{"compound": "WMo3Te8", "space_group": "Imm2", "system": "-1.2% biaxial strain in the (001) plane", "method": "rev-vdW-DF2", "electron effective mass m* [mₑ]": 0.46}
{"compound": "ZnSnSe2", "space_group": "Pm", "method": "HSE06@PBE", "computed energy band gap [eV]": 0.59}
{"compound": "orthorhombic W3GeSi5", "space_group": "Fmm2", "system": "at 7.5 GPa", "method": "DFT (PBEsol)", "unit cell dimension a [Å]": 4.505, "b-axis length [Å]": 13.52, "c [Å]": 7.804, "density [g/cc]": 10.69, "mean NN distance [Å]": 2.573, "shortest Ge nearest-neighbour distance [Å]": 2.597}
{"compound": "tetragonal Co2IrPd2Si5", "space_group": "P4mm", "method": "DFT (PBEsol)", "average volume per atom [Å^3/atom]": 12.3}
{"compound": "cubic NbNiSi", "space_group": "F-43m", "method": "PET-OMat-S (machine-learned potential)", "vL (polycrystal) [km/s]": 6.282, "transverse sound velocity vt of the polycrystalline aggregate [km/s]": 2.971, "Debye temperature (elastic) [K]": 401.6}
{"compound": "pyrite-type PdS2", "method": "r²SCAN+rVV10", "remark": "doubtful: it includes the strain energy of another functional's geometry", "relative energy vs. the Pbca polymorph [meV atom⁻¹]": 47.38}
{"compound": "hexagonal PdNiSi", "space_group": "P-62m", "system": "+2% equibiaxial strain in (11-20)", "method": "DFT (PBE)", "strain component in the direction normal to (11-20) [%]": -2.333}
{"compound": "cubic MgCd", "space_group": "Pm-3m", "method": "DFT-LDA", "average volume per atom [Å^3/atom]": 19.5, "expt.": "MgCd (Pmma): volume 21.31 Å³/atom (diffraction)"}